Formula  Space group  System  Theory  Remark  Result  measured
SrNbO3  Pm-3m  -  r²SCAN  -  total DOS at the Fermi energy 0.247 states/eV per atom  -
Hg3S2Se  P3m1  -  PBEsol  -  VRH shear modulus G 15.12 GPa; VRH-averaged elastic modulus E 41.64 GPa; single-crystal elastic constant C11 82.33 GPa; single-crystal elastic constant C12 45.84 GPa; single-crystal elastic constant C13 41.02 GPa; single-crystal elastic constant C33 89.48 GPa  -
ordered Cs0.5Rb0.5PbBr3  P4/mmm  -  PBEsol  -  crystal density 4.590 g/cc; mean nearest-neighbor separation 3.169 Å; cell parameter a 5.856 Å; cell length c 11.73 Å; average distance from the Br site to its 2 nearest neighbors 2.930 Å  -
Cd3PbS4  Amm2  -  AM05  -  calculated band gap 0.63 eV  -
W  Im-3m  -  EAM (force field)  -  atomic volume 15.9 Å³ per atom  volume = 15.85 Å³/atom (diffraction)
TiTaO4  P-4m2  at 16 GPa  r²SCAN  -  calculated band gap 0.00 eV  -
Mg2PbS5Sn2  I4/mmm  -  PBE  -  cell parameter a 4.058 Å; cell length c 28.02 Å; crystal density 4.704 g/cc; mean nearest-neighbor separation 2.638 Å; minimum first-shell coordination distance d_min of Mg 2.507 Å; longest Mg bond length in the first coordination shell 2.870 Å  -
Ge3SSeTe  Imm2  -  revPBE  doubtful: the gap is so narrow that the bands may be inverted  electron effective mass 0.16 m_e  -